Computed values

1. IrPdO4 (Cmmm): M06-SX maximum spin magnetic moment on a single atom 0.754 μB
2. rhombohedral CrRbF6 (R-3), -3.6% biaxial strain in (0001), no Poisson relaxation: LDA+U maximum spin magnetic moment on a single atom 1.067 μB, mean in-plane stress σ∥ (positive = tensile) -4.179 GPa
3. rhombohedral Sn2FeLiO6 (R3): WC (remark: not the ground state) maximum spin magnetic moment on a single atom 3.784 μB
4. rhombohedral AlCrF6 (R-3): AK13 maximum spin magnetic moment on a single atom 2.904 μB
5. trigonal VZrI6 (P-31m): HSE06+D3(BJ) (remark: not the ground state) maximum spin magnetic moment on a single atom 2.570 μB
6. orthorhombic MnS (Cmc21): B3PW91 maximum spin magnetic moment on a single atom 4.279 μB [observed: MnS (α, Fm-3m): ordered moment = 5 μB (for Mn, 4.2 K)]
7. AgMn2InTe4 (I-42m): DFT (LDA) maximum spin magnetic moment on a single atom 4.593 μB
8. rhombohedral CoLa6O12 (R-3): optB88-vdW maximum spin magnetic moment on a single atom 1.530 μB
9. orthorhombic CoLi3O4 (Cmmm): LAK (remark: not the ground state) maximum spin magnetic moment on a single atom 1.369 μB
10. hexagonal VMoTe4 (P-6m2), uniaxial strain ∥ [1-100]: -1.5%: r²SCAN+rVV10 maximum spin magnetic moment on a single atom 1.234 μB, total energy per atom referenced to zero strain 1.862 meV atom⁻¹, σ_uniaxial (tensile > 0) -1.538 GPa
11. tetragonal TbSBr (P4/nmm): DFT-PBEsol maximum spin magnetic moment on a single atom 5.736 μB
12. cubic MnZrCa2O6 (Fm-3m), in the unit cell of Sr2ZrMnO6: DFT-PBEsol maximum spin magnetic moment on a single atom 2.472 μB
13. wolframite-type MoNiO4 (P2/c), biaxial ε∥ = -2%, (001) plane: r²SCAN+rVV10 (remark: not the ground state) maximum spin magnetic moment on a single atom 1.621 μB, total energy per atom referenced to zero strain 7.860 meV atom⁻¹, mean in-plane stress σ∥ (positive = tensile) -6.201 GPa [observed: unstrained MoNiO4 (C2/m): ordered moment = 1.45 μB (for Ni, 1.5 K, neutron powder diffraction)]
14. tetragonal EuC2 (I4/mmm), biaxial ε∥ = +2%, (001) plane: DFT (r2SCAN) maximum spin magnetic moment on a single atom 6.658 μB, total energy per atom referenced to zero strain 5.656 meV atom⁻¹, mean in-plane stress σ∥ (positive = tensile) 2.598 GPa
15. rhombohedral OsCsF6 (R-3m): r²SCAN+D3(BJ) maximum spin magnetic moment on a single atom 1.669 μB
16. monoclinic V3Ba2O9 (P21), biaxial ε∥ = -0.5%, (001) plane: r²SCAN+rVV10 maximum spin magnetic moment on a single atom 0.767 μB, total energy per atom referenced to zero strain 0.291 meV atom⁻¹, mean in-plane stress σ∥ (positive = tensile) -0.634 GPa
17. tetragonal MoCs2OBr5 (I4mm), biaxial ε∥ = +3%, (001) plane: N12-SX maximum spin magnetic moment on a single atom 0.870 μB
18. rhombohedral CrMgH6 (R-3): DFT-PBEsol (remark: doubtful) maximum spin magnetic moment on a single atom 1.747 μB
19. Ba2CuNiO4 (C2/m), -2% biaxial strain in the (001) plane: DFT (r2SCAN) maximum spin magnetic moment on a single atom 0.562 μB, total energy per atom referenced to zero strain 8.163 meV atom⁻¹, mean in-plane stress σ∥ (positive = tensile) -4.252 GPa
20. tetragonal MnLa2O4 (I4/mmm): DFT (r2SCAN) (remark: doubtful: the run may have ended in a false, metastable or unconverged electronic or spin state) maximum spin magnetic moment on a single atom 2.654 μB
21. tetragonal CoAgCuBr4 (I-4), uniaxial strain ∥ [110]: -1.5%: r²SCAN+rVV10 maximum spin magnetic moment on a single atom 2.492 μB, total energy per atom referenced to zero strain 0.234 meV atom⁻¹, σ_uniaxial (tensile > 0) -0.187 GPa
22. orthorhombic Hg2Mn2MgTe5 (Imm2), in the unit cell of MgCd2Hg2Te5: DFT-PBEsol maximum spin magnetic moment on a single atom 4.410 μB
23. monoclinic CoPdNiCs2S4 (C2/m): PBEsol+SOC maximum spin magnetic moment on a single atom 0.955 μB, max. abs. orbital moment on a single atom 0.163 μB
24. trigonal HgMnMg2Te4 (P3m1), in the unit cell of Mg2CdHgTe4: M11 maximum spin magnetic moment on a single atom 4.836 μB
25. monoclinic Cu4MnMgSi2S8 (Pm): DD-r²SCANH maximum spin magnetic moment on a single atom 4.464 μB
26. monoclinic ordered VS1.5Se0.5 (Pm), in the unit cell of Mo2S3Se: HSE06+D3(BJ) maximum spin magnetic moment on a single atom 1.069 μB
27. InFeB2O6 (R-3), +1% uniaxial strain along [11-20]: r²SCAN+rVV10 (remark: not the ground state) maximum spin magnetic moment on a single atom 4.131 μB
28. Cu2CoCrO4 (C2/m): DFT (r2SCAN) maximum spin magnetic moment on a single atom 2.512 μB
29. NiWO4 (P2/c), +1.5% biaxial strain in the (100) plane: BLYP+U (remark: not the ground state) maximum spin magnetic moment on a single atom 1.779 μB [observed: unstrained NiWO4 (P2/c): ordered moment = 2.25 μB (single crystal, for Ni, single-crystal neutron diffraction)]
30. orthorhombic CuGeO3: r²SCAN+rVV10 (remark: not the ground state) maximum spin magnetic moment on a single atom 0.713 μB
31. ZnCrF6 (R-3), -1.2% uniaxial strain along [0001]: mBJ maximum spin magnetic moment on a single atom 1.601 μB
32. rhombohedral ZrMnF6 (R-3): TASK maximum spin magnetic moment on a single atom 4.716 μB